DFT results

| formula | space group | system | lab value | functional | remark | volume [Å3/atom] |
|---|---|---|---|---|---|---|
| HfTi3Si2Ge2 | Pm | at 6 GPa | - | DFT-LDA | - | 15 |
| monoclinic Hf2ZrGeSi2N8 | C2, No. 5 | +1% strain applied along the [010] axis | - | PET-OMAD-S (machine-learned potential) | - | 12 |
| monoclinic GeSi2O6 | C2, No. 5 | biaxially strained by +0.75% in the (001) plane | - | rigid-ion Morse (force field) | - | 14 |
| cubic Sr2NiWO6 | - | - | Sr2NiWO6 (I4/m): volume = 12.22 Å³/atom (diffraction) | DFT (PBEsol) | - | 12 |
| trigonal ordered In1.5Ga0.5NAs | P3m1, No. 156 | - | - | DFT (PBE) | - | 21 |
| trigonal In2GaP3 | P3m1, No. 156 | -0.75% strain applied along the [0001] axis | - | DFT (PBEsol) | - | 24 |
| rhombohedral ordered Ta0.6Nb0.4C | R-3m, No. 166 | biaxially strained by -1% in the (0001) plane | - | r2SCAN meta-GGA | - | 11 |
| cubic Pb2TiMnO6 | Fm-3m, No. 225 | - | - | DFT (PBEsol) | not the ground state | 12 |